{"compound": "CdZn2Te3", "space_group": "P3m1", "system": "-1% uniaxial strain along [1-100]", "method": "DFT-PBE", "volume per atom [Å³/atom]": 31.5}
{"compound": "cubic PdCuNiSn intermetallic", "space_group": "F-43m", "system": "at 2.5 GPa", "method": "SCAN", "volume per atom [Å³/atom]": 14.0}
{"compound": "cubic ordered GaSb0.75As0.25", "space_group": "P-43m", "system": "-2% uniaxial strain along [001]", "method": "DFT-PBEsol", "volume per atom [Å³/atom]": 26.9}
{"compound": "monoclinic ordered InTe0.25Se0.5S0.25", "space_group": "Cm", "method": "DFT-PBE", "volume per atom [Å³/atom]": 29.6}
{"compound": "tetragonal TiRuIrAl intermetallic", "space_group": "P4mm", "system": "+1% uniaxial strain along [110]", "method": "DFT-PBEsol", "volume per atom [Å³/atom]": 13.9}
{"compound": "chalcopyrite SnMgAs2", "space_group": "I-42d", "method": "WC", "volume per atom [Å³/atom]": 28.1}
{"compound": "SbO2", "space_group": "I41/amd", "method": "DFT-PBEsol", "volume per atom [Å³/atom]": 15.5, "lab value": "SbO2 (Pna21): volume 12.83 Å³/atom (diffraction)"}
{"compound": "wurtzite BAs", "space_group": "P63mc", "method": "PET-MAD-S 1.6 (machine-learned potential)", "volume per atom [Å³/atom]": 13.7, "lab value": "BAs (F-43m): volume 13.63 Å³/atom (diffraction)"}